compound & space group & system & theory & remark & result & experimental value \\
\hline
cubic antiperovskite Mg₃NSb & - & - & DD-RSH-CAM with spin-orbit coupling & - & calculated smallest vertical gap relative to the band gap E_g, both from DD-RSH-CAM 0.21 eV & - \\
Br₅Ga₃ & C2/m & - & r²SCAN+rVV10 & - & calculated min. direct gap 2.79 eV & - \\
FeTe & I4̄m2 & - & r²SCAN+rVV10 & the magnetic order is undecided & net spin moment 0.00 μB per atom & - \\
BMn₂O₄ & Pnma & - & r²SCAN+U & - & E_form -2.29 eV per atom & - \\
BiRh₃S₆ & P2₁ & - & r²SCAN+rVV10 & - & E_form -0.56 eV per atom & - \\
C₅H₄ & I4̄2m & - & r²SCAN+rVV10 & - & E_form -0.07 eV per atom & - \\
AuO₆Ru₂Y & Cm & - & r²SCAN & - & net spin moment 0.09 μB per atom & - \\
HfScSe₅Y & P2/c & - & r²SCAN+rVV10 & - & net spin moment 0.00 μB per atom & - \\
B₈Os₂Zr₅ & Immm & - & r²SCAN & - & V/N 11.6 Å^3/atom & - \\
Ga2HfTaN5 & Cm & - & r²SCAN & - & E_form -1.05 eV per atom & - \\
Cu₂Li₂O₃ & P1̄ & - & r²SCAN+U & - & density 4.58 g/cc; E_hull (compound itself excluded from the hull) 15 meV atom⁻¹ & - \\
CuPt₄Sb₃ & P1 & - & r²SCAN+rVV10 & - & V/N 18.6 Å^3/atom & - \\
LiSrP & P63/mmc & - & an optimally tuned hybrid with spin-orbit coupling & - & calculated E_gap 2.33 eV & - \\
Ca₂F₃PSn & P4/nmm & - & r²SCAN & - & net spin moment 0.00 μB per atom & - \\
F₆MgMn₂ & P4₂/mnm & - & r²SCAN+U & - & V/N 12.4 Å^3/atom & - \\
InS₄Ta & P1 & - & r²SCAN+rVV10 & - & largest atom-resolved magnetic moment 0.33 μ_B; saturation magnetization 0.00 T; magnitude of the spin polarisation of the Fermi-level density of states 0.00 %; lowest energy among non-FM spin configurations, referenced to FM -28 meV per magnetic atom & - \\
MoNbO₆Sr₂ & I4/m & - & HSE & - & calculated min. direct gap 1.92 eV; density 5.92 g/cc; E_hull (compound itself excluded from the hull) -4 meV atom⁻¹ & - \\
Ta4Nb2Mn7H3 & R32 & - & r²SCAN & - & largest atom-resolved magnetic moment 3.12 μ_B; saturation magnetization 0.00 T; magnitude of the spin polarisation of the Fermi-level density of states 0.00 % & - \\
CoS & F4̄3m & - & r²SCAN+rVV10 & - & V/N 17.4 Å^3/atom & CoS (P63/mmc): volume = 12.66 Å³/atom (diffraction) \\
BHMg₂O₄ & P2₁ & - & r²SCAN+rVV10 & - & V/N 12.0 Å^3/atom & - \\
CaFe₂O₄ & R3̄m & (112̄0)-oriented surface & r²SCAN & - & specific surface energy 0.88 J/m^2 & - \\
Y2NiSiO6 & I-42d & - & r²SCAN+U & the magnetic order is undecided & largest atom-resolved magnetic moment 1.70 μ_B; saturation magnetization 0.00 T; lowest energy among non-FM spin configurations, referenced to FM -2 meV per magnetic atom & - \\
Co₂Pd₃ & I4/mmm & u: 6.3, double counting: fixed, kelvin: 600 & PBEsol+DMFT at 600 K with U = 6.3 eV and a fixed double counting, paramagnetic & - & paramagnetic DMFT band gap 0.0 eV; maximum single-axis long-lived local moment of the paramagnetic phase from DMFT 1.80 μ_B; highest DMFT-calculated instantaneous local moment along the quantization axis 1.99 μ_B & - \\
KAl5P4Te2 & I-4m2 & - & r²SCAN & - & modulus of rigidity (G) 31.7 GPa; modulus of elasticity 80.1 GPa & - \\
CdSb₂Sn₂ & I4₁/amd & - & r²SCAN+rVV10 & - & density 5.69 g/cc; cohesive energy E_c 2.79 eV per atom; total density of states (TDOS) at E_F 0.117 per eV per atom & - \\
O₃Sr₅ & P2₁/m & - & r²SCAN & - & density 3.88 g/cc; E_hull (compound itself excluded from the hull) 60 meV atom⁻¹; cohesive energy E_c 4.36 eV per atom; total density of states (TDOS) at E_F 0.28 per eV per atom & - \\
MgPtMoO6 & P21/m & - & r²SCAN & - & E_form -1.80 eV per atom & - \\
In₂MgNa₄S₈Ti & C2/m & - & HSE & - & density 3.37 g/cc; E_hull (compound itself excluded from the hull) 19 meV atom⁻¹ & - \\
HfMg₂O₆V₂ & Pnma & - & r²SCAN+U & - & bulk modulus B_0 155 GPa & - \\
Co₈Hf₂Sn₃Ti₃ & Pm3̄m & - & r²SCAN & - & E_form -0.36 eV per atom & - \\
P₂PtSY₂ & P1 & - & r²SCAN+rVV10 & - & V/N 19.5 Å^3/atom & - \\
AlCuInTe₄ & P1 & - & r²SCAN+rVV10 & - & V/N 30.8 Å^3/atom & - \\